DFT results

## TiO2 [P6222], +2% biaxial strain in the (10-10) plane
DFT (PBE) results
remark: without LO-TO splitting
top optical phonon: 946 cm⁻¹
experimental value: unstrained TiO2 (rutile, P42/mnm): highest zone-centre phonon = 826 cm⁻¹ (single crystal, B2g mode)

## wurtzite AlN, +1% axial strain in the [0001] direction
DFT (PBE) results
remark: without LO-TO splitting
top optical phonon: 700 cm⁻¹
experimental value: AlN (F-43m): highest zone-centre phonon = 646 cm⁻¹ (film, infrared spectroscopic ellipsometry)

## PtS2 [#227]
PET-OMat-S (machine-learned potential) results
remark: without LO-TO splitting
top optical phonon: 345 cm⁻¹
experimental value: PtS2 (P-3m1): highest zone-centre phonon = 343 cm⁻¹ (film, Raman)

## rock salt HfC [#225], +1% equibiaxial strain in (001)
SevenNet-0 (machine-learned potential) results
remark: without LO-TO splitting
top optical phonon: 366 cm⁻¹

## ReSSe [P-3m1]
PBE+D3(BJ) results
remark: without LO-TO splitting
top optical phonon: 377 cm⁻¹

## Sc2PbZrO6 [#31]
MACE-MPA-0 (machine-learned potential) results
remark: without LO-TO splitting
top optical phonon: 601 cm⁻¹

## Zr2Cr2WRe [#12]
SevenNet-l3i5 (machine-learned potential) results
remark: without LO-TO splitting
top optical phonon: 307 cm⁻¹

## GeZrO4 [#65], under uniaxial strain of +2% in the [010] direction, other dimensions fixed
DFT (PBEsol) results
remark: without LO-TO splitting
top optical phonon: 759 cm⁻¹
experimental value: unstrained GeZrO4 (I41/a): highest zone-centre phonon = 802 cm⁻¹ (powder, Raman spectroscopy)

## ordered Zr0.5Ti0.5O2 [#119], +1% axial strain in the [110] direction
SevenNet-l3i5 (machine-learned potential) results
remark: without LO-TO splitting
top optical phonon: 633 cm⁻¹
experimental value: unstrained Zr0.5Ti0.5O2 (zirconium titanate, Zr/Ti disordered, Pbcn): highest zone-centre phonon = 790 cm⁻¹ (powder, Raman spectroscopy)

## PtAl2 [#225], same cell size and shape as PtIn2
DFT (PBE) results
remark: without LO-TO splitting
top optical phonon: 156 cm⁻¹

## AgGaO2 [#156]
MACE-MPA-0 (machine-learned potential) results
remark: without LO-TO splitting
top optical phonon: 713 cm⁻¹
experimental value: AgGaO2 (3-layer polytype, R-3m): highest zone-centre phonon = 674 cm⁻¹ (powder, Raman)

## AuNi6Al [#123]
EAM (force field) results
remark: without LO-TO splitting
top optical phonon: 315 cm⁻¹

## CdZnH4 [Cmmm]
SevenNet-l3i5 (machine-learned potential) results
remark: without LO-TO splitting
top optical phonon: 1311 cm⁻¹

## Sr2PdO3 [Immm], +0.75% biaxial strain in the (100) plane
r2SCAN meta-GGA results
remark: without LO-TO splitting
top optical phonon: 597 cm⁻¹

## ceria (CeO2) [Fm-3m]
r2SCAN meta-GGA results
remark: without LO-TO splitting
top optical phonon: 436 cm⁻¹
experimental value: highest zone-centre phonon = 464 cm⁻¹ (cubic fluorite, ceramic, 300 K, Raman scattering)

## BaPdS2 [#74]
SevenNet-0 (machine-learned potential) results
remark: without LO-TO splitting
top optical phonon: 279 cm⁻¹

## TiMo2N3 [#164]
DFT (PBE) results
remark: without LO-TO splitting
top optical phonon: 591 cm⁻¹

## cubic SrF2 [#225], +1% equibiaxial strain in (110)
DFT-LDA results
remark: without LO-TO splitting
top optical phonon: 302 cm⁻¹
experimental value: unstrained SrF2 (fluorite, Fm-3m): highest zone-centre phonon = 383 cm⁻¹ (300 K)

## ZnSiN2 [P-6m2]
DFT-LDA results
remark: without LO-TO splitting
top optical phonon: 718 cm⁻¹

## ReO3-type WO3, +1.5% equibiaxial strain in (110)
rVV10 results
remark: without LO-TO splitting
top optical phonon: 578 cm⁻¹

## AsNbO4 [#65]
MACE-MPA-0 (machine-learned potential) results
remark: without LO-TO splitting
top optical phonon: 585 cm⁻¹

## alpha-Si3N4 [P31c]
PET-OMat-S (machine-learned potential) results
remark: without LO-TO splitting
top optical phonon: 998 cm⁻¹
experimental value: highest zone-centre phonon = 1034 cm⁻¹ (powder, Raman spectroscopy at room temperature)

## FePt2Pd [#123]
PET-OMat-S (machine-learned potential) results
remark: not the ground state; without LO-TO splitting
top optical phonon: 204 cm⁻¹

## InSbSTe2, two-dimensional (2D) nanosheet
DFT-LDA results
remark: without LO-TO splitting
top optical phonon: 233 cm⁻¹